Crystal & Symmetry & System & Functional & Remark & Result & experimental value \\
\hline
monoclinic ZrO2 & P21/c & (001) surface, 10.4 Å film & HSE06@PBE & - & IP 8.25 eV & - \\
ZrSi2 & Cmcm & - & PBE & - & density of states N(E) averaged over approximately EF ± 0.2 eV 0.222 states/eV per atom & - \\
Zr3C2N & Immm, orthorhombic & - & LAK & - & density of states N(E) averaged over approximately EF ± 0.4 eV 0.189 states/eV per atom & - \\
LiAuTe & Fddd, orthorhombic & Mg_Au center, 1 in 8 & r2SCAN+rVV10 & doubtful: it includes the strain energy of another functional's geometry & energy of substitution -0.98 eV & - \\
WMo2 & C2/m, monoclinic & - & r2SCAN & - & computed electronic band gap 0.00 eV & - \\
Ti3MoSi8 & Imm2 & neutral Mo-on-Ti antisite (site 2 of 2), 36-atom cell, from the pure elements & PBE & - & formation energy E_f 1.36 eV & - \\
WC-type MoN(11-20) slab & - & 8.5 Å film & PBEsol & - & surface energy σ 2.24 J/m^2 & - \\
RhRu3 & P-6m2, hexagonal & - & PBE & - & density of states N(E) averaged over approximately EF ± 0.4 eV 0.902 states/eV per atom & - \\
Hf2CSn MAX phase & - & Y_Hf center, 25% Y & PBE & - & density of states N(E) averaged over approximately EF ± 0.4 eV 0.336 states/eV per atom & - \\
ZrCu5 & F-43m, cubic & neutral N_i center, 24-atom cell, Zr-rich & PBEsol & doubtful & formation energy E_f 0.49 eV & - \\
Sn2SiGe3 & P3m1, trigonal & Bi_Sn center (next to 3 Ge and 1 Sn), 1 in 12 & PBE & doubtful & energy of substitution 0.71 eV & - \\
trigonal Te & P3121, trigonal & As_Te center, 1 in 27 & PBE+D3(BJ) & doubtful: the k-mesh, or the interpolation on it, may be too coarse & lattice parameter along the a axis 4.391 Å; length of lattice vector c 5.732 Å; change in average atomic volume -2.077 % & - \\
GaAlP2(11-20) slab & P3m1, trigonal & 3.8 Å film & PBEsol & - & EA 3.87 eV & - \\
B1 TaC(001) slab & - & 8.9 Å film & PBEsol & - & vacuum work function 3.59 eV & work function 4.3 eV ((001) face, experiment quoted from Aizawa) \\
1T-HfSe2 & - & two-dimensional crystal, 5 layers & CHGNet 0.3.0+D3(BJ) (machine-learned potential) & - & energy of cleavage 0.46 J/m^2 & - \\
anosovite-type Ta3N5(001) slab & - & 15.4 Å film & PET-OMat-S (machine-learned potential) & - & surface energy σ 1.64 J/m^2 & - \\